## SrLaZn3In (P3m1)
HSE results
wavenumber of the lowest-lying optical phonon at the Brillouin zone centre (negative if imaginary): 71.62 cm-1

## magnesium sulphide (P4_2/mnm), +2% biaxial strain in the (110) plane
DSH results
calculated direct band gap: 5.284 eV

## Zr2N2S (I4/mmm)
SG4 results
wavenumber of the lowest-lying optical phonon at the Brillouin zone centre (negative if imaginary): -27.71 cm-1

## ordered Ge0.75Si0.25 (P-6m2)
PET-MAD-S 1.6 (machine-learned potential) results
direction-averaged lattice contribution to the thermal conductivity at 300 K: 38.86 W/m·K
κ_lat ⊥ c at 300 K: 44.14 W/m·K
phonon thermal conductivity along the c-axis at 300 K: 28.31 W/m·K
isotropic average of the lattice thermal conductivity tensor at 300 K in the absence of isotopic disorder: 43.71 W/m·K

## ordered Zr0.5Ti0.5Ta5 (C2/m)
SevenNet-l3i5 (machine-learned potential) results
volume per atom: 19 A^3/atom

## BaCa2PAs (P4mm), on the lattice of BaCa2PSb
TASK results
calculated direct band gap: 3.130 eV

## InAl4N5 (R-3m)
GGA-PBEsol results
wavenumber of the lowest-lying optical phonon at the Brillouin zone centre (negative if imaginary): 118.1 cm-1
orientationally averaged electronic relative permittivity εr,∞: 5.992
direction-averaged lattice contribution to the thermal conductivity at 300 K: 17.22 W/m·K
κ_lat ⊥ c at 300 K: 20.30 W/m·K
phonon thermal conductivity along the c-axis at 300 K: 11.08 W/m·K
isotropic average of the lattice thermal conductivity tensor at 300 K in the absence of isotopic disorder: 17.24 W/m·K
observed: Al0.8In0.2N (alloy, P63mc): electronic permittivity = 4.57 (film, in the basal plane, 300 K, spectroscopic ellipsometry)

## AlBP2 (P-4m2)
r²SCAN results
me*: 0.44 m0

## CrC2 (P6/mmm), on the lattice of CrB2
LDA results
average DOS within approximately ±0.2 eV of the Fermi level: 0.788 states/eV per atom
⟨vF⟩: 4.079 10⁵ m/s
spin polarisation of the electronic states near the Fermi level: 33.02 %
maximum spin magnetic moment on a single atom: 1.532 μ_B

## In4AlGaN6 (Pm), +2% uniaxial strain along [100], other dimensions held
GGA-PBEsol results
wavenumber of the lowest-lying optical phonon at the Brillouin zone centre (negative if imaginary): 78.02 cm-1

## InGa2P2As (I-4m2), +2.4% biaxial strain in the (001) plane
r²SCAN results
volume per atom: 23 A^3/atom

## Fe2P (I4/mcm)
GGA-PBEsol results
net spin moment: 0.9 μB/atom
observed: Fe2P (hexagonal Fe2P type, P-62m): saturation moment per atom = 0.9567 μB (magnetisation)